Simulation summary

[MACE-MPA-0 (machine-learned potential)] Bi1 Na1 O6 Sc2 (No. 146) (remark: without LO-TO splitting): highest zone-center phonon = 623 cm-1
[HSE06] Ag2 Hg1 La1 Si1 (No. 107) (remark: without LO-TO splitting): highest zone-center phonon = 276 cm-1
[r²SCAN] Cs2 F4 Sr1 (No. 139), biaxially strained by +1% in the (001) plane (remark: without LO-TO splitting): highest zone-center phonon = 349 cm-1
[PET-OMAD-S (machine-learned potential)] AlB2-type MgB2 (P6/mmm), +3% uniaxial strain along [11-20] (remark: without LO-TO splitting): highest zone-center phonon = 730 cm-1
[LDA] 2H-SnS2 (P-3m1) (remark: without LO-TO splitting): highest zone-center phonon = 338 cm-1 [expt.: highest zone-centre phonon = 339 cm⁻¹ (single crystal, room-temperature far-infrared reflectivity)]
[r²SCAN] Lu10CuAu (I4/mmm), +2.4% uniaxial strain along [001] (remark: without LO-TO splitting): highest zone-center phonon = 119 cm-1
[r²SCAN] Mo1 Ni4 (No. 87), (001)-plane biaxial strain: +3%, cell clamped out of plane (remark: without LO-TO splitting): highest zone-center phonon = 230 cm-1
[r²SCAN] Pb2 S1 Se2 Sn1 (No. 164) (remark: without LO-TO splitting): highest zone-center phonon = 204 cm-1